Simulation summary

Crystal, Space group, Case, Theory, Remark, Result, expt.
LaFeCrO4, R3m, -, PET-OMat-S (machine-learned potential), without LO-TO splitting, highest-frequency Γ mode without LO–TO splitting 612 cm-1, -
PbBi2Te4, "I-4m2, tetragonal", at 6 GPa, optB88-vdW, -, V/N 33.1 Å^3/atom, -
In4AlN3Sb2, "R3m, rhombohedral", -, PBE, -, V/N 20.3 Å^3/atom, -
InVC2, P3m1, P3m1 order with 10% unlike pairs, PBE+SOC, doubtful: a label or description may not fit the structure that was computed, density of electronic states g(E) within roughly 0.4 eV on either side of the Fermi level 0.560 states/eV per atom, -
Sc2NiSe4, "Fd-3m, cubic", -, PBE, not the ground state, magnetization M 0.23 μB per atom, -
InGa3Al2N6, P3m1, "+2.25% biaxial strain in the (0001) plane, other dimensions held", PET-OMAD-S (machine-learned potential), -, "E_strained − E_unstrained 14.73 meV/atom; average in-plane normal stress (+ tensile, − compressive) 8.520 GPa", -
LaCo9Ge4, I4/mcm, -, PBE, -, formation enthalpy -0.27 eV atom⁻¹, -
Fe, "Fm-3m, cubic", +4.5% biaxial strain in the (110) plane, MEAM (force field), -, V/N 12.2 Å^3/atom, unstrained Fe (Fm-3m): volume 11.58 Å³/atom (diffraction)
GdCu9Sn4, I4/mcm, -, PBE+U, -, V/N 16.7 Å^3/atom, -
zinc-blende GaAs, F-43m, -4.5% uniaxial strain along [111], PBE, -, calculated energy band gap 0.20 eV, "unstrained GaAs (zincblende, F-43m): band gap 1.42 eV (300 K, spectroscopic ellipsometry)"
HfZrTi2O8, I-4, -, SevenNet-0+D3(BJ) (machine-learned potential), -, formation enthalpy -3.32 eV atom⁻¹, -
ordered AlP0.8As0.2, "I-4, tetragonal", +2.4% uniaxial strain along [001], LDA (VWN), -, calculated energy band gap 1.34 eV, -
LuTiFe11C, "Imm2, orthorhombic", -, PBE, -, V/N 12.3 Å^3/atom, -
ordered Hf0.5Zr0.5N, "C2/m, monoclinic", -, PBE, -, shortest N–neighbor distance in the first coordination shell 2.268 Å; distance from N to its farthest first-shell neighbor 2.308 Å, -
Mg2CdZnTe4, "Pm, monoclinic", -, PBE+D3+SOC, -, electron band mass 0.13 m_0, -
Sn3N4, "I-43d, cubic", -, PBE, doubtful, hole effective mass (harmonic mean over directions) 1.069 m_0, -
Na2Pd3Se4, "Fddd, orthorhombic", -, r²SCAN, doubtful, electron band mass 0.50 m_0, -
PtSn4, "Ccce, orthorhombic", +1.5% uniaxial strain along [001], r²SCAN, -, cell parameter along the b axis 11.43 Å; density ρ 9.227 g cm⁻³; mean distance to the closest neighbouring atom 2.802 Å; shortest Sn–neighbor distance in the first coordination shell 2.802 Å; distance from Sn to its farthest first-shell neighbor 2.828 Å; ⟨ε⊥⟩ -0.319 %, "PtSn4 (orthorhombic PtSn4, Ccce): a = 6.418, b = 11.366, c = 6.384 Å (Ccce setting, diffraction refinement, on the paper's own axes)"
Bi2Te2Se, -, "sheet, +1% biaxial strain in its plane", PBEsol, -, lowest optical phonon frequency at Γ (imaginary shown as negative) 36.48 cm-1, -
Pb3Se2Te, "C2/m, monoclinic", +1% biaxial strain in the (001) plane, LDA, -, distance from Te to its farthest first-shell neighbor 3.169 Å; strain perpendicular to the (001) plane -0.915 %, -
LiBiSe3, "R-3c, rhombohedral", -, r²SCAN, -, formation enthalpy -0.28 eV atom⁻¹, -
cubic perovskite CaHfO3, -, -, PBE0, -, calculated energy band gap 6.05 eV, -
In2AlSb3, "P3m1, trigonal", -, PBEsol, -, bulk modulus 46 GPa, -
BiSb3Se2Te4, -, 2D slab, PET-OMAD-S (machine-learned potential), -, formation enthalpy -0.19 eV atom⁻¹, -